We ran optB88-vdW on AgIn in P4/mmm (Cmmm starting structure) and found that its E_form is 0.0 eV per atom.
When a sheet of HfNBr (+2% biaxial strain in its plane) is calculated with PBE0@PBE, the calculated band gap is 3.8 eV.
When WMoS2Te2 in P-6m2 (-1% uniaxial strain along [0001]) is calculated with PBE+D3(BJ), the E_strain is 0.546 meV/atom and the stress along the uniaxial loading direction (positive for tension) is -0.762 GPa.
We ran B3LYP on AlInN6Sc2Y2 in P2/m and found that its calculated smallest valence-to-conduction band gap at the same k-point is 2.427 eV.
When MgNi4O6 in Cmcm is calculated with PBE+U, the cell volume per atom is 10 Å3/atom.
When Te2V in Pa-3 is calculated with PBEsol, the max. atomic spin moment ms is 2.386 μ_B.
We ran rigid-ion Morse (force field) on Sr2TiZrO6 in P4/mmm and found that its cell volume per atom is 13 Å3/atom.
When S5Se3Sn4 in Cm is calculated with PBE+D3(BJ) (remark: doubtful), the directional harmonic mean hole mass ⟨1/mh*⟩⁻¹ is 0.688 mₑ.
When Hg2MgSTe2 in Imm2 (uniaxial strain ε = -1% along [100]) is calculated with mBJ, the calculated smallest valence-to-conduction band gap at the same k-point is 0.669 eV.
When Sb in Pm-3m is calculated with PBE+D3(BJ) (remark: doubtful), the electronic DOS in a window of about ±0.2 eV centered on the Fermi energy is 0.475 states/eV per atom.
When Ga2STe in Ima2 ((001)-plane biaxial strain: -0.75%) is calculated with PBE, the d_max from S to its first coordination shell is 2.334 Å and the out-of-plane strain normal to (001) is 1.282 %.
When BiSe3Tl3 in R3m is calculated with SevenNet-l3i5 (machine-learned potential) (remark: without LO-TO splitting), the maximum zone-center phonon frequency (no LO-TO splitting) is 173 cm^-1.
As measured, unstrained AlFe (Pm-3m) has a band gap of 0 eV (metallic, no gap). When B2 AlFe (uniaxial strain ε = +2% along [001]) is calculated with PBE, the calculated band gap is 0.0 eV.
We ran PET-OMat-S (machine-learned potential) on H2La in Fm-3m (in the LuH2 lattice) and found that its lowest zone-centre optic mode frequency (negative when imaginary) is 1194 cm^-1.
When Br6NiSn in R3 is calculated with LDA (remark: doubtful: it includes the strain energy of another functional's geometry), the E_form is -0.8 eV per atom.
When Pb4Se5Sn in I4/mmm is calculated with LDA, the E_form is -0.6 eV per atom.